Calculated properties

Compound  Symmetry  Case  experimental value  Method  Remark  Result
trigonal ZnNiBi2  No. 164  -  -  MACE-MPA-0 (machine-learned potential)  -  bulk modulus K 62 GPa
trigonal Sn3STe2  No. 164  same cell size and shape as Pb3STe2  -  PBE  -  average nearest-neighbor distance 3.156 angstrom; average distance from the Sn site to its 6 nearest neighbors 3.193 angstrom
orthorhombic CrVO4  Cmcm  -1.5% uniaxial strain along [001], other dimensions held  unstrained CrVO4 (Cmcm): ordered moment 2.1 μB (for Cr, 4.2 K)  PBE  -  largest local magnetic moment (spin contribution) 2.293 μ_B; energy relative to the unstrained structure 1.521 meV/atom; tension-positive uniaxial stress -2.534 GPa
WMoO6  -  atomically thin sheet  -  HSE06  -  calculated energy gap 1.06 eV
2H ε-GaSe  -  -  band gap 2.0 eV (300 K)  r2SCAN+D3(BJ)  -  calculated energy gap 1.29 eV
orthorhombic LiGaAsCl  No. 24  under biaxial strain of -2% in the (010) plane  -  PBE  -  energy relative to the unstrained structure 2.845 meV/atom; mean in-plane stress (negative in compression) -0.862 GPa
MnFe2F9  C2/m  -  -  PBE+U  -  a-axis lattice constant 9.648 angstrom; length of lattice vector b 5.497 angstrom; c 6.744 angstrom; ∠(a, c) of the conventional cell 91.10 degrees
SnSi2  Cm  -  -  r²SCAN  doubtful: it includes the strain energy of another functional's geometry  formation energy from the elements 0.14 eV/atom
TiWAl2  I4/mmm  -  -  PET-OMat-S (machine-learned potential)  without LO-TO splitting  ω_max(Γ) 336 cm⁻¹
cubic La2MnTiO6  No. 225  -  -  PBE  -  N(E) within ~0.2 eV of E_F 0.297 states/eV per atom; DOS spin polarization near E_F -97.42 %; largest local magnetic moment (spin contribution) 1.331 μ_B
trigonal VSn2S6  No. 164  -3% [11-20] uniaxial strain, lateral dimensions fixed  -  PBE+D3(BJ)  -  N(E) within ~0.2 eV of E_F 0.230 states/eV per atom; DOS spin polarization near E_F 86.93 %; largest local magnetic moment (spin contribution) 1.130 μ_B; energy relative to the unstrained structure 8.077 meV/atom; tension-positive uniaxial stress -4.337 GPa
trigonal MgZn3O4  No. 156  -  MgZn3O4 (alloy, P63mc): band gap 3.83 eV (film, optical absorption)  HSE06@PBE  -  calculated energy gap 2.99 eV
tetragonal Ga2AlSb3  No. 119  -  -  PBEsol  -  elastic stiffness c13 38.42 GPa; elastic stiffness c33 80.54 GPa; elastic stiffness c44 38.44 GPa; isotropic Poisson ratio (VRH) 0.256; Vickers hardness (empirical model) 4.647 GPa; longitudinal wave velocity of the polycrystalline aggregate 4.314 km s⁻¹
trigonal HfSiC2  No. 156  -  -  PBE0@PBE  -  calculated smallest direct gap 2.589 eV
orthorhombic SnCoH3  No. 63  -  -  optB86b-vdW  -  N(E) within ~0.2 eV of E_F 0.479 states/eV per atom
tetragonal double perovskite Sr2GaSbO6  -  -  -  PBE  doubtful  hole effective mass (harmonic mean over directions) 1.319 m_e
tetragonal Sn2Cd2Se3Te  No. 123  -  -  PET-OMAD-S (machine-learned potential)  -  bulk modulus K 54 GPa
trigonal HfZrTiN3  No. 156  under biaxial strain of +0.75% in the (0001) plane  -  PBE  -  average volume per atom 11.3 A^3/atom
trigonal GaAlPAs  No. 156  under biaxial strain of -1% in the (0001) plane  -  PBEsol  -  calculated smallest direct gap 1.285 eV
tetragonal Ti2CN  No. 123  under biaxial strain of +0.5% in the (100) plane  -  PBE  -  c 4.310 angstrom; crystallographic density D_x 5.088 g/cm³; average nearest-neighbor distance 2.147 angstrom; shortest Ti–X distance (X in the first shell) 2.147 angstrom; first-shell Ti bond distance (max.) 2.155 angstrom; ε_⊥ (normal to the (100) plane) -0.269 %
monoclinic CdSnBr4  No. 12  -  -  LDA  without LO-TO splitting  ω_max(Γ) 162 cm⁻¹
matlockite-type SrFBr  -  -3% [110] uniaxial strain, lateral dimensions fixed  -  PBE+D3(BJ)  doubtful  hole effective mass (harmonic mean over directions) 1.170 m_e
tetragonal TiWCu2  No. 123  -  -  PET-OMat-S (machine-learned potential)  without LO-TO splitting  ω_max(Γ) 236 cm⁻¹
tetragonal Sc3In2N5  No. 139  -  -  PBE  -  lowest q = 0 optical phonon frequency ν_opt (minus sign if imaginary) 94.76 cm⁻¹